Simulation summary

According to r2SCAN+SOC, In3AlAs2Sb2 [#25] has a formation energy of -0.32 eV per atom.
According to DFT (r2SCAN), TiNiAl4 [#38] has a density of states within about 0.2 eV of the Fermi level of 0.506 states/eV per atom, a Drude plasma energy (mean over directions) of 4.046 eV and a resistivity times mean free path, ρλ (mean over directions) of 13.91 10⁻¹⁶ Ω m².
According to DFT (PBEsol), CaSnO3 [#74] has a volume of 12.5 Å³ per atom. Experimentally, CaSnO3 (Pm-3m) has a volume of 10.97 Å³/atom (diffraction).
According to DFT (PBEsol), WCu5Al4 [#123] has a volume of 12.9 Å³ per atom.
According to evGW0@r2SCAN, In4GaP4Sb [#44] (P = 4.5 GPa) has a theoretical band gap of 1.18 eV.
According to PET-OMat-S (machine-learned potential), BaSrInGaAl2 [#44] has a volume of 29.0 Å³ per atom.
According to MACE-MPA-0 (machine-learned potential), Ti3Cu4 [I4/mmm] (remark: without LO-TO splitting) has a highest zone-center phonon of 285 cm⁻¹.
At the DFT (r2SCAN) level, LuCoPO [P4/nmm] (+0.75% biaxial strain in the (001) plane) shows a lowest optical phonon at the zone centre (negative if imaginary) of 63.08 cm⁻¹.
According to DFT (PBEsol), YZnGa5 [#123] has a formation energy of -0.28 eV per atom.
According to rVV10, GeSSe [Pmn21] has a bulk modulus of 39 GPa.
According to rev-vdW-DF2, NbMo2Pt [#123] has a density of states within about 0.2 eV of the Fermi level of 1.000 states/eV per atom and a mean Fermi velocity of 5.119 10⁵ m/s.
At the DFT (PBEsol) level, Sn4MgS5 [R-3m] (remark: without LO-TO splitting) shows a highest zone-center phonon of 268 cm⁻¹.
According to HSE06+BSE, LiH3O2 [#12] has a binding energy of the lowest direct exciton of 1.391 eV, an energy of the lowest bright exciton of 5.674 eV and a refractive index at 589 nm with excitons of 1.620. In the lab, it shows a refractive index of 1.46 (monoclinic, at 589 nm, least principal value, 298 K).
At the optPBE-vdW level, RbLiHgTe2 [I-4m2] shows a volume of 33.2 Å³ per atom.
According to DFT (r2SCAN), CuAgGeS2Te [P1] has a density of 5.260 g/cm³, a mean distance to the nearest neighbour of 2.355 Å, a mean distance from Ag to its 4 nearest neighbours of 2.624 Å and a mean distance from Cu to its 4 nearest neighbours of 2.383 Å.
According to hybrid DFT (HSE06), TaAuPtNi [#119] (in the unit cell of TaIrPtNi) has a density of states within about 0.2 eV of the Fermi level of 0.570 states/eV per atom and a largest spin moment on one atom of 0.064 μB.
At the DFT (PBEsol) level, Li2GaO2F [P-3m1] shows an elastic constant C33 of 182.6 GPa, an elastic constant C44 of 50.19 GPa, a Poisson's ratio (Hill average) of 0.238, a longitudinal speed of sound in a polycrystal of 6.939 km/s, a transverse speed of sound in a polycrystal of 4.069 km/s and an elastic Debye temperature of 654.5 K.
At the DFT (PBEsol) level, Ca2SnGeSe4 [P2/m] shows a bulk modulus of 55 GPa.
At the PBEsol+D3(BJ) level, B2NP [#31] shows a formation energy of -0.59 eV per atom.
According to DFT (PBEsol), Na2MoOF5 [#107] has a lowest optical phonon at the zone centre (negative if imaginary) of -98.89 cm⁻¹.
At the hybrid DFT (HSE06) level, ordered Cd0.25Mg0.75Te [#160] shows a theoretical band gap of 2.47 eV. In the lab, Cd0.25Mg0.75Te (alloy, F-43m) shows a band gap of 2.8 eV (film).
According to DFT (PBEsol), Mo3IrCuAl3 [#156] has a lowest optical phonon at the zone centre (negative if imaginary) of 89.26 cm⁻¹, a resistivity from phonons at 300 K (in the basal plane) of 118.4 μΩ cm, a resistivity from phonons at 300 K (along c) of 25.09 μΩ cm, an electron-phonon coupling constant λ of 0.355 and an electrons' mean free path at 300 K of 4.816 nm.
According to MS-B86bl, Rb2CuBr3Cl [#38] (remark: not the ground state; doubtful) has a hole mass (harmonic mean over directions) of 1.848 m_e.
At the PBEsol on HSE06 bands + spin-orbit coupling level, ordered Sc0.5In0.5N [#12] (uniaxially strained by +1.2% along [001]) shows an electron mobility at 300 K (mean over directions) of 313.9 cm²/(V s), an electron mobility at 300 K (along the stress) of 256.7 cm²/(V s), an electron mobility at 300 K (across the stress, on average) of 342.5 cm²/(V s), a hole mobility at 300 K (mean over directions) of 71.62 cm²/(V s), a hole mobility at 300 K (along the stress) of 68.56 cm²/(V s) and a hole mobility at 300 K (across the stress, on average) of 73.16 cm²/(V s).
According to DFT (PBEsol), Cd2HgMgSe4 [#25] (remark: without LO-TO splitting) has a highest zone-center phonon of 280 cm⁻¹.
According to DFT (PBEsol), MgSb2 [Immm] has a bulk modulus of 56 GPa.
According to rev-vdW-DF2, PdPtH6 [#148] has a volume of 8.5 Å³ per atom.
At the rVV10 level, TiSTe [#187] (in the unit cell of MoSTe) shows a density of states within about 0.2 eV of the Fermi level of 0.957 states/eV per atom.
At the r2SCAN+D3(BJ) level, ordered Ta2.5Nb1.5Pt [#38] shows a volume of 17.2 Å³ per atom.
According to DFT (PBEsol), Sr2Mg3CdIn2Sn2 [C2] has a density of states within about 0.4 eV of the Fermi level of 0.282 states/eV per atom, a highest zone-centre vibration of the computed cell of 251.1 cm⁻¹ and an energy of mixing from SrMg2InSn and SrCd2InSn in the I4mm structure of -6.382 meV/atom.
According to HSE06+D3, CuCN [R3m] (on the lattice of AgCN) has a theoretical smallest direct gap of 4.691 eV.
At the HISS+SOC level, Y2ZnNi3 [#166] shows a volume of 16.1 Å³ per atom.